Simulation summary

According to HSE06, a 2D sheet of PtS2Te2Zr (remark: doubtful: the step to a band edge, which was taken from another method's bands, may not hold here) has an ionization potential of 4.53 eV. At the PBEsol level, ordered Sn0.25Si0.75O2 [C2, no. 5] (+1.5% uniaxial strain along [010]) shows a volume of 15.8 Å³/atom. At the PBE level, B8Fe3V7 [P6/mmm, no. 191] shows a magnetic moment of 0.10 μB/atom. According to HSE06, a 2D sheet of ordered NbS1.5Te0.5 has a calculated band gap of 0.00 eV. According to rev-vdW-DF2, Sc3Zn [Pm-3m, no. 221] has a volume of 20.8 Å³/atom. According to PBEsol, CsCl-type CaTl [Pm-3m] has a volume of 27.8 Å³/atom. In experiments on CaTl (Pm-3m), the volume is 28.47 Å³/atom (diffraction). At the PBE level, C2SiW [P3m1, no. 156] (+1.5% biaxial strain in the (0001) plane) shows a volume of 12.0 Å³/atom. At the rSCAN level, Sn4ZrGe3 [P3m1] shows a calculated band gap of 0.27 eV. At the r2SCAN level, CaHf2O5 [Cmcm] shows a longest distance from Hf to its first shell of neighbours of 2.291 Å. According to HSE06, F2HfN2Sn [P-4m2, no. 115] has a calculated band gap of 2.89 eV. According to r2SCAN, Bi2Co3In2Pd3 [Pmm2, no. 25] (on the lattice of Co3Ag3In2Bi2) has a magnetic moment of 0.45 μB/atom. At the GW (G0W0 from LDA) level, Al3As2Sb [P3m1, no. 156] (+4.5% shear strain between [11-20] and [1-100]) shows a calculated band gap of 0.80 eV.